## V3MoO6 (R3)
PBE results
remark: doubtful: it includes the strain energy of another functional's geometry
formation energy: -2.15 eV per atom

## BaSrS3 (I41md)
PET-OMat-S+D3(BJ) (machine-learned potential) results
formation energy: -1.76 eV per atom

## CdMgSSe (R3m)
LDA results
remark: doubtful: it includes the strain energy of another functional's geometry
formation energy: -0.95 eV per atom

## ordered In0.8Ga0.2As (Imm2)
PET-MAD-S 1.6+D3(BJ) (machine-learned potential) results
formation energy: -0.37 eV per atom

## ordered Ga0.25In0.75As (R3m)
PBE results
formation energy: -0.25 eV per atom

## InGa5P3Sb3 (Pm)
PET-OMat-S (machine-learned potential) results
formation energy: -0.21 eV per atom

## FeNiB2 (Pmn21)
LDA results
remark: doubtful: it includes the strain energy of another functional's geometry
formation energy: -0.38 eV per atom

## GeSb2STe3 (R3m)
rev-vdW-DF2 results
formation energy: -0.15 eV per atom

## NaMnP (P4/nmm)
LDA results
remark: doubtful: it includes the strain energy of another functional's geometry
formation energy: -0.45 eV per atom

## zinc-blende InP (F-43m)
SevenNet-0+D3(BJ) (machine-learned potential) results
formation energy: -0.17 eV per atom
measured: formation enthalpy = -88.7 kJ/mol (298 K)

## ordered GaP0.8As0.2 (Cm)
WC results
remark: doubtful: it includes the strain energy of another functional's geometry
formation energy: -0.37 eV per atom

## Zn4PbGe3O8, sheet
MACE-MPA-0 (machine-learned potential) results
formation energy: -1.16 eV per atom

## Sc5InN6 (C2/m)
LDA results
remark: doubtful: it includes the strain energy of another functional's geometry
formation energy: -1.88 eV per atom

## YNbO4 (yttrium niobate) (P21)
SevenNet-0 (machine-learned potential) results
formation energy: -3.02 eV per atom

## CaGaGeH (P3m1)
PET-OMat-S (machine-learned potential) results
formation energy: -0.43 eV per atom

## ZrPtSiGe (Pmn21)
PBE results
formation energy: -0.62 eV per atom

## LaNiBN (P4/nmm)
MACE-MPA-0 (machine-learned potential) results
formation energy: -1.00 eV per atom

## ordered Hf0.5Ti0.5Mo0.5W0.5O4 (Pm)
SCAN results
remark: doubtful: it includes the strain energy of another functional's geometry
formation energy: -2.75 eV per atom

## In2AlGaO6 (Cm)
MACE-MPA-0+D3(BJ) (machine-learned potential) results
formation energy: -2.12 eV per atom

## Mo3CrN4 (P-6m2)
PBEsol results
remark: doubtful: it includes the strain energy of another functional's geometry
formation energy: -0.81 eV per atom

## Mg2Sb3 (P-3m1)
PBE results
formation energy: -0.12 eV per atom

## Ge2NI (Pmn21), two-dimensional (2D) nanosheet, 1L
PBE results
remark: doubtful: it includes the strain energy of another functional's geometry
formation energy: 0.13 eV per atom

## HfTiO4 (I41/a)
SCAN results
remark: doubtful: it includes the strain energy of another functional's geometry
formation energy: -3.64 eV per atom
measured: HfTiO4 (orthorhombic alpha-PbO2 type, disordered, Pbcn): formation enthalpy = -2034 kJ/mol (powder, 298 K, oxide-melt solution calorimetry with tabulated oxide enthalpies)

## Mo6C5 (C2/m)
r2SCAN results
formation energy: -0.01 eV per atom